Simulation summary

LDA predicts that fcc Sn has a N(EF) of 0.524 states/eV per atom.
PBE predicts that monoclinic Ag₂O₂Pb in C2/c (-3% uniaxial strain along [100], other dimensions held) has a mean nearest-neighbor separation of 2.126 Å, a shortest Pb–neighbor distance in the first coordination shell of 2.267 Å and a maximum distance from Pb to its first-shell neighbors of 2.464 Å.
PBE+D3(BJ) predicts that Sb2SeTe2 in R3m has a Hill shear modulus of 26.35 GPa, a Hill Young's modulus EH of 65.43 GPa, an elastic constant C11 of 85.44 GPa, an elastic constant C12 of 22.89 GPa and an elastic constant C13 of 28.99 GPa.
r²SCAN predicts that tetragonal HfO₉Sr₃Zr₂ in P4/mmm (-1% uniaxial strain along [001]) has an energy relative to the unstrained structure of 1.566 meV per atom and a σ (uniaxial, tension positive) of -3.413 GPa.
PET-OMAD-S (machine-learned potential) gives cubic AlGa₃P₄ in P4̄3m (-3% biaxial strain in the (001) plane) a lowest zone-centre optic mode frequency (negative when imaginary) of 80.69 1/cm.
HSE06@PBE gives monoclinic AlGa₃O₆ in Cm (+2% uniaxial strain along [010]) (remark: doubtful: the step to a band edge, which was taken from another method's bands, may not hold here) a theoretical bandgap of 4.42 eV. Measurements on Al0.5Ga1.5O3 (alloy, monoclinic beta, C2/m) find a band gap of 5.15 eV (film, XPS energy loss onset).
PBEsol predicts that hexagonal BrCa₂P in P6̄m2 has a Hill shear modulus of 11.53 GPa, a Hill Young's modulus EH of 31.33 GPa, an elastic constant C11 of 46.76 GPa, an elastic constant C12 of 41.87 GPa and an elastic constant C13 of 9.39 GPa.
PBEsol gives Zr2NbCN2 in Cm (Cm order with 67% unlike pairs) (remark: doubtful: the average over energy may be far from the value at the Fermi level itself, and can even change the other way) an electronic density of states near the Fermi level (within about 0.4 eV) of 0.477 states/eV per atom.